Computed values

| compound | symmetry | system | method | mean atomic volume [A^3/atom] | measured |
|---|---|---|---|---|---|
| InI | Cmcm | +1.6% uniaxial strain along [010] | r2SCAN meta-GGA | 38 | unstrained InI (Cmcm): volume = 37.35 Å³/atom (diffraction) |
| IrNiSi2 | Pmn21 | - | r2SCAN meta-GGA | 13 | - |
| hafnium titanate | P21/c | - | DFT (PBE) | 12 | - |
| tin dioxide | P6222 | - | MACE-MPA-0+D3(BJ) (machine-learned potential) | 23 | SnO2 (P42/mnm): volume = 11.92 Å³/atom (diffraction) |
| ZrGe2O6 | C222 | - | rigid-ion Morse (force field) | 20 | - |
| TiHfCN | Cm | - | PET-MAD-S 1.6 (machine-learned potential) | 11 | - |
| GeSnC2 | R3m | - | DFT-LDA | 13 | - |
| HfWN2 | P-6m2 | (0001) in-plane biaxial strain of +1.5% | DFT (PBEsol) | 11 | - |
| Co3PdMn2 | P3m1 | - | DFT (PBEsol) | 11 | - |
| Mg2GeSnO6 | Cc | (100) in-plane biaxial strain of +1% | r2SCAN meta-GGA | 13 | - |
| β-silicon carbide | - | - | r2SCAN meta-GGA | 10 | volume = 10.35 Å³/atom (diffraction) |
| wurtzite SnC | P63mc | -0.75% biaxial strain in the (0001) plane | DFT (PBEsol) | 16 | - |
| trigonal tellurium | P3121 | - | PBE+D3 | 34 | volume = 33.94 Å³/atom (diffraction) |
| Ba2ZrTiO6 | P4/mmm | (110) in-plane biaxial strain of -3% | DFT (PBE) | 14 | - |
| nickel(II) oxide | R-3m | (0001) in-plane biaxial strain of +1% | PET-OMat-S (machine-learned potential) | 10 | unstrained NiO (Fm-3m): volume = 9.08 Å³/atom (diffraction) |
| Ir4CoCu4Al7 | Cmm2 | - | MACE-MPA-0 (machine-learned potential) | 13 | - |
| TaWSe4 | P-6m2 | -1% uniaxial strain along [11-20] | PBE+D3(BJ) | 20 | - |
| Mg2GaVP4 | I-4 | (100) in-plane biaxial strain of +1% | DFT (PBEsol) | 22 | - |
| Ga2TeSe | R3m | - | DFT-LDA | 26 | - |
| Al2GaP2As | Cm | - | PET-OMat-S (machine-learned potential) | 22 | - |
| indium(III) bromide | P-3m1 | under 12 GPa | MACE-MPA-0 (machine-learned potential) | 25 | InBr3 (C2/m) at ambient pressure: volume = 30.33 Å³/atom (diffraction) |
| MgCd2S3 | P63mc | under 6 GPa | SevenNet-l3i5 (machine-learned potential) | 23 | - |
| Ga5AlAs6 | P3m1 | - | AM05 | 23 | - |
| cesium metaarsenite | P63/mmc | - | DFT (PBEsol) | 16 | - |